Computed values

formula; space group; system; theory; remark; result; expt.
RuNiAl6; P-6m2; Ag_Ru, 1 of 4 replaced; LDA; -; density of states within about 0.4 eV of the Fermi level 0.325 states/eV per atom; -
GeSb2Se2Te2; R3m; -; MACE-MPA-0 (machine-learned potential); doubtful: it includes the strain energy of another functional's geometry; energy of formation -0.16 eV/atom; -
Ba2HfZrO6; P4/mmm; -; HSE06@PBE; -; "calculated widest gap near the Fermi level 5.183 eV; calculated gap between filled and empty levels 5.183 eV"; -
SnSi2CGe2; Cm; (010) slab, film thickness 3.7 Å; PBE; -; calculated smallest direct gap 0.938 eV; -
ilmenite-type LiNbO3; R-3; (0001) slab, film thickness 18.9 Å; optB88-vdW; -; calculated smallest direct gap 3.843 eV; bulk LiNbO3 (R3c): smallest direct gap = 4.12 eV (optical absorption)
GeTe; P6_3/mmc; (10-10) slab, film thickness 11.0 Å; PW91; -; work function 4.45 eV; GeTe (R3m): work function = 4.8 eV (2e+20 carriers per cm³, p-type, from Al-Al2O3-GeTe junction, tunnelling)
BN; -; Ge_B in a sheet, 1 of 16 replaced; LDA; doubtful; electron affinity 4.52 eV; -
Si3GeN4O2; P1; -; PBE; -; "shear modulus (Hill average) 84.07 GPa; Young's modulus (Hill average) 203.4 GPa; energy of mixing from Si2N2O and Ge2N2O in the Cmc21 structure 2.641 meV/atom; Poisson's ratio (Hill average) 0.210; longitudinal speed of sound in a polycrystal 8.436 km/s; transverse speed of sound in a polycrystal 5.113 km/s"; -
PbHgS2; R3m; neutral Hg-on-Pb antisite, 28-atom cell, from the pure elements; r2SCAN; -; defect formation energy 0.96 eV; -
SnGeS2; Pmc2_1; nanosheet, layer count 1; LDA; doubtful; ionization energy 5.23 eV; -
2H-SnS2; P-3m1; sheet, 4 layers; PBE+D3(BJ); -; cleavage energy 0.34 J/m2; -
Pt6NiPdSi8; Pm; -; r2SCAN; -; calculated band gap 0.00 eV; -
GeSiO4; P2_1/c; (001) slab, film thickness 9.4 Å; PBE; -; "mean distance to the nearest neighbour 1.738 Å; distance between the film's outermost nuclei 8.885 Å; shortest distance between two atoms 1.641 Å"; -
α-Ti; P63/mmc; (0001) surface, 11.5 Å film; PBEsol; -; surface energy 2.15 J/m2; Ti (P63/mmc): mean surface energy = 1.7 J/m²
diamond-cubic Ge; Fd-3m; (001) slab, d_slab = 17.3 Å, hydrogen termination; PBE; -; electron affinity 4.11 eV; -
Te; -; (0001) film, about 14 Å thick, with S for the outermost Te; PBE; -; density of states within about 0.2 eV of the Fermi level 0.307 states/eV per atom; -